La10OSe14 (I41/acd): theory against experiment

Lattice constant a: measured: 15.92 Å (293 K, diffraction); 15.888 Å (153 K, diffraction) | calculated: BEEF-vdW 16.09 Å; r²SCAN+D4 15.95 Å; vdW-DF3-opt2 15.87 Å; MS2 15.89 Å; optB86b-vdW 15.89 Å; hybrid DFT (HSE06) 15.95 Å; DFT-LDA 15.63 Å; DFT (PBE) 16 Å; PBE+D3 15.8 Å; PBE0 15.95 Å; r²SCAN0 15.97 Å; B3LYP 16.22 Å; DFT (PBEsol) 15.76 Å; DFT (r2SCAN) 16 Å
Volume: measured: 26.70 Å³/atom (293 K, diffraction) | calculated: optB86b-vdW 26.48 Å³/atom; LAK 28.33 Å³/atom; DFT (PBE) 27.13 Å³/atom; revTPSS 26.63 Å³/atom; rev-vdW-DF2 26.53 Å³/atom; RPBE 28.01 Å³/atom; DFT (r2SCAN) 27.1 Å³/atom; revPBE 27.76 Å³/atom; DFT (PBEsol) 25.86 Å³/atom; hybrid DFT (HSE06) 26.8 Å³/atom; DFT-LDA 25.23 Å³/atom; revPBE+D3 25.82 Å³/atom; PBE+D3 26.12 Å³/atom; PBE0 26.82 Å³/atom
Lattice constant c: measured: 21.065 Å (293 K, diffraction); 21.014 Å (153 K, diffraction) | calculated: revTPSS 21 Å; DFT (r2SCAN) 21.17 Å; PBE0 21.09 Å; hybrid DFT (HSE06) 21.08 Å; DFT (PBEsol) 20.82 Å; r²SCAN+D3 21.04 Å; HSEsol 20.86 Å; BEEF-vdW 21.31 Å; rVV10 21.36 Å; vdW-DF-cx 20.86 Å; r²SCAN+rVV10 21.05 Å; BLYP 21.69 Å; DFT (PBE) 21.19 Å; DFT-LDA 20.65 Å